Compound, Space group, System, expt., Method, Remark, Result
rhombohedral ScGaMgO4, "R3m, #160", -, -, MACE-MPA-0 (machine-learned potential), -, formation energy -2.83 eV/atom
Cu2AgIn4, R-3m, -, -, PBEsol, -, lowest optical phonon at the zone centre (negative if imaginary) 62.53 cm⁻¹
rhombohedral Na2SrBe2F8, "R-3m, #166", -, -, SevenNet-0+D3(BJ) (machine-learned potential), -, formation energy -3.30 eV/atom
wolframite-type NiMoO4, P2/c, +1.6% uniaxial strain along [010], "unstrained NiMoO4 (P2/c): band gap 1.7 eV (polycrystal, 295 K, optical reflectance edge)", HSE06, -, theoretical band gap 3.16 eV
orthorhombic TiV2W, "Immm, #71", -3% (100) biaxial strain, -, r²SCAN, -, longest distance from Ti to its first shell of neighbours 3.194 Å; strain normal to the (100) plane 3.105 %
trigonal AuScSe2, "P3m1, #156", -, -, PBEsol, doubtful, static dielectric constant 30.7
orthorhombic Cs2TlAs, "Amm2, #38", -, -, SevenNet-0 (machine-learned potential), doubtful: it relaxed to a cell whose proportions differ from the given one's by over 8%, formation energy -0.39 eV/atom
Y3Lu3Al2N, Fmm2, -, -, r²SCAN, -, bulk modulus 69 GPa
monoclinic ordered BeZn0.5Cd2.5S4, "C2, #5", -, -, MACE-MPA-0 (machine-learned potential), -, formation energy -0.74 eV/atom
TaRuCoNi, Pmmm, -, -, HSE06, -, theoretical band gap 0.00 eV
MgCuSTe, P4/mmm, at 4.5 GPa, -, HSE12s, -, theoretical band gap 0.00 eV
tetragonal La2Ni4InSi3, "P-4m2, #115", -, -, SevenNet-l3i5 (machine-learned potential), -, volume 17.1 Å³/atom
rhombohedral Zr4NbCN4, "R3m, #160", +2.4% (0001) biaxial strain, -, PBEsol, -, volume 12.1 Å³/atom
monoclinic Bi2AlS4Cl, "C2/m, #12", -, -, r²SCAN, -, density 5.378 g/cm³; mean distance to the nearest neighbour 2.567 Å; lattice constant a 12.14 Å; lattice constant b 3.769 Å; lattice constant c 9.397 Å; β of the conventional cell 119.0 °
orthorhombic Ag6InGe, "Fmmm, #69", -, -, BEEF-vdW, -, volume 19.4 Å³/atom
hexagonal ZrW2AlC2, "P63/mmc, #194", -, -, TM, -, formation energy -0.39 eV/atom
monoclinic Cu4Al2InBS8, "C2, #5", "(001) in-plane biaxial strain of +1%, no out-of-plane cell relaxation", -, TM, -, theoretical band gap 1.40 eV
tetragonal ordered W1.5Mo1.5Pt, "P-4m2, #115", -, -, PET-OMat-S (machine-learned potential), without LO-TO splitting, highest zone-center phonon 209 cm-1
tetragonal RbHg4Bi3, "P4/mmm, #123", -, -, r²SCAN, doubtful, density of states within about 0.2 eV of the Fermi level 0.400 states/eV per atom
orthorhombic ordered SrHf0.5Zr0.5F6, "C222, #21", -, -, HSE06, -, theoretical smallest direct gap 8.896 eV
monoclinic CsUO3Br, "P21/m, #11", "uniaxial ε_[010] = +3%, ε⊥ = 0", -, DD-r2SCANH, -, theoretical smallest direct gap 4.953 eV
tetragonal La2Cu3ZnSn4, "P-4m2, #115", -, -, LAK, -, density of states within about 0.2 eV of the Fermi level 0.276 states/eV per atom
In7GaSb8, P-4m2, +1.6% uniaxial strain along [110], -, r²SCAN, -, mean transverse strain -0.528 %
monoclinic SbSeCl, "Pm, #6", -, -, LDA, doubtful: it includes the strain energy of another functional's geometry, energy relative to the P21/m order 151.9 meV/atom